{"compound": "tetrataenite (FeNi)", "system": "Pt_Ni center, +0.75% equibiaxial strain parallel to (001), Pt doping level 6.25%", "method": "DFT (PBEsol)", "lattice constant a [Å]": 2.502, "c-axis lattice parameter [Å]": 3.522, "mean dopant-site bond length (CN = 12) [Å]": 2.546, "volumetric strain based on volume per atom [%]": 1.114}
{"compound": "Ru2FeSn", "space_group": "Fm-3m", "method": "DFT (PBEsol)", "density of states within about 0.4 eV of the Fermi energy [states/eV per atom]": 0.727, "spin polarisation of the electronic states near the Fermi level [%]": 22.89, "highest spin moment of any atom [Bohr magnetons]": 3.038, "experiment": "ordered moment 3.16 μB (for Fe, at 15 K, by neutron diffraction, on a powder)"}
{"compound": "trigonal VNb₃C₂", "space_group": "P3m1", "system": "(112̄0) facet, thickness t = 7.7 Å", "method": "HSE06 hybrid DFT", "theoretical bandgap [eV]": 0.00}
{"compound": "orthorhombic GeSi₅", "space_group": "Imm2", "method": "HSEsol", "theoretical minimum direct band gap [eV]": 1.598}
{"compound": "Laves phase Cu₃Mg₂Si", "system": "(101̄0) facet, thickness t = 4.3 Å", "method": "r2SCAN meta-GGA", "work function [eV]": 3.94}
{"compound": "corundum V₂O₃", "space_group": "R3̄c", "system": "(0001) facet, thickness t = 4.7 Å", "method": "r2SCAN+D3(BJ)-ATM", "remark": "doubtful: it includes the strain energy of another functional's geometry", "surface energy per unit area [J/m²]": 1.77}
{"compound": "monoclinic Ge₂BiSbSe₅", "space_group": "Cm", "method": "HSEsol", "theoretical bandgap [eV]": 0.60}
{"compound": "tetragonal TiHfN₂", "space_group": "P4/mmm", "method": "DFT (PBEsol)", "density of states within about 0.4 eV of the Fermi energy [states/eV per atom]": 0.396}
{"compound": "hexagonal CuBi", "space_group": "P6₃/mmc", "system": "Bi_Cu⁰ center, 32-atom supercell, Bi-rich conditions", "method": "DFT (PBEsol)", "remark": "doubtful: it includes the strain energy of another functional's geometry", "energy of formation [eV]": 1.54}
{"compound": "argutite (GeO₂)", "system": "Va_O⁰ center, cell size N_atoms = 24", "method": "DFT (PBE)", "theoretical widest DOS gap near the Fermi level EF [eV]": 1.210, "theoretical ε(lowest unoccupied) − ε(highest occupied) [eV]": 1.210, "experiment": "undoped GeO2 (rutile, P42/mnm): band gap 4.68 eV (10 K, optical absorption)"}
{"compound": "orthorhombic Pb₄SSe₂Te", "space_group": "Pmm2", "system": "Te_S⁰ center, cell size N_atoms = 32", "method": "DFT (PBEsol)", "average nearest-neighbor outward relaxation at the defect site [Å]": 0.136, "displacement d_max of the most displaced host atom [Å]": 0.233}
{"compound": "Hf2ZrSe3Te3", "space_group": "P3m1", "system": "neutral Zr vacancy, 36-atom cell, from the pure elements", "method": "PET-OMAD-S (machine-learned potential)", "remark": "doubtful: it includes the strain energy of another functional's geometry", "energy of formation [eV]": 4.84}
{"compound": "trigonal Mo₄S₅Se₃", "space_group": "P3m1", "system": "Va_S⁰ center (site 1 of 5), 36-site supercell, all Δμ = 0 relative to the elemental phases", "method": "PET-OMat-S (machine-learned potential)", "remark": "doubtful: it includes the strain energy of another functional's geometry", "energy of formation [eV]": 2.95}
{"compound": "GaSc₂N₃", "system": "(101̄0)-cut slab, thickness ≈ 8 Å, indexed as {211} in the underlying cubic cell, Y substituted for the outermost Sc", "method": "DFT (PBEsol)", "conduction band minimum below the vacuum level [eV]": 3.35}
{"compound": "monoclinic ZnMg₄O₅", "space_group": "C2/m", "system": "(100) facet, thickness t = 17.2 Å", "method": "DFT-LDA", "ionization energy [eV]": 4.60}
{"compound": "PtNi3", "space_group": "C2/m", "system": "(110) surface, 8.8 Å film", "method": "DFT-LDA", "density of states within about 0.2 eV of the Fermi energy [states/eV per atom]": 1.716, "spin polarisation of the electronic states near the Fermi level [%]": -71.61, "highest spin moment of any atom [Bohr magnetons]": 0.795}
{"compound": "1T-TiSe₂", "system": "ultrathin sheet, 3-layer-thick film", "method": "optB88-vdW", "remark": "doubtful", "work function [eV]": 5.58}
{"compound": "orthorhombic SnSe", "space_group": "Pnma", "system": "ultrathin sheet, 4-layer-thick film", "method": "rev-vdW-DF2", "ionization energy [eV]": 4.56, "experiment": "SnSe (orthorhombic (GeS-type, Pnma)): ionisation energy 4.92 eV ((100) face, XPS secondary cut-off)"}
{"compound": "orthorhombic IrSbS", "space_group": "Pmn2₁", "system": "(100) facet, thickness t = 9.6 Å", "method": "DFT-LDA", "surface energy per unit area [J/m²]": 1.74}
{"compound": "rutile SnO₂", "space_group": "P4₂/mnm", "system": "Ge_Sn center, 1 in every 8 substituted", "method": "HSE06@PBE", "theoretical widest DOS gap near the Fermi level EF [eV]": 2.700, "theoretical ε(lowest unoccupied) − ε(highest occupied) [eV]": 2.700, "experiment": "undoped SnO2 (P42/mnm): band gap 3.6 eV (bulk)"}
{"compound": "marcasite-type OsAs₂", "system": "C_As center, 1 in every 16 substituted", "method": "revTPSS", "remark": "doubtful: it includes the strain energy of another functional's geometry", "substitution energy E_sub [eV]": 3.83}
{"compound": "orthorhombic CaSrC₂O₆", "space_group": "Pmc2₁", "method": "SevenNet-l3i5 (machine-learned potential)", "V/N [Å^3/atom]": 12.8, "experiment": "volume 12.24 Å³/atom (diffraction)"}
{"compound": "VCo2Sn", "space_group": "Fm-3m", "system": "(110) surface, 6.3 Å film", "method": "DFT (PBEsol)", "work function [eV]": 4.55}
{"compound": "LuNiZnIn", "space_group": "F-43m", "system": "(110) surface, 4.6 Å film", "method": "DFT (PBEsol)", "work function [eV]": 3.83}
{"compound": "monoclinic Nb₂PdS₆", "space_group": "C2/m", "method": "r2SCAN meta-GGA", "theoretical bandgap [eV]": 0.00}
{"compound": "orthorhombic NiMnF₄", "space_group": "Cmmm", "system": "Va_F⁰ center (next to 1 Mn and 2 Ni), cell size N_atoms = 24", "method": "DFT (PBEsol)", "average nearest-neighbor outward relaxation at the defect site [Å]": 0.004, "displacement d_max of the most displaced host atom [Å]": 0.105}
{"compound": "monoclinic TiHfN₂Cl₂", "space_group": "P2₁/m", "method": "HSE06 hybrid DFT", "theoretical minimum direct band gap [eV]": 2.143}
{"compound": "tetragonal Al₂InSb₃", "space_group": "I4̄m2", "system": "(100) facet, thickness t = 11.1 Å", "method": "r2SCAN meta-GGA", "surface energy per unit area [J/m²]": 0.57}
{"compound": "trigonal Mo₂Nb", "space_group": "P3̄m1", "method": "DFT (PBEsol)", "density of states within about 0.4 eV of the Fermi energy [states/eV per atom]": 0.894}
{"compound": "ZrO2", "space_group": "P42/nmc", "system": "(100) surface, 9.0 Å film", "method": "PBE+D2", "remark": "doubtful: it includes the strain energy of another functional's geometry", "surface energy per unit area [J/m²]": 1.74, "experiment": "ZrO2 (tetragonal, P42/nmc): mean surface energy 0.9 J/m² (nanostructure, surface enthalpy, nanocrystalline samples, area from XRD crystallite size, oxide melt solution calorimetry)"}
{"compound": "cubic AlN", "space_group": "Fm3̄m", "system": "(110) facet, thickness t = 15.7 Å", "method": "r2SCAN meta-GGA", "conduction band minimum below the vacuum level [eV]": 3.07, "experiment": "AlN (wurtzite, P63mc): electron affinity 1.9 eV (298 K)"}
{"compound": "rhombohedral Cd₅S₄Se", "space_group": "R3m", "system": "(112̄0) facet, thickness t = 6.3 Å", "method": "DFT (PBE)", "ionization energy [eV]": 5.85}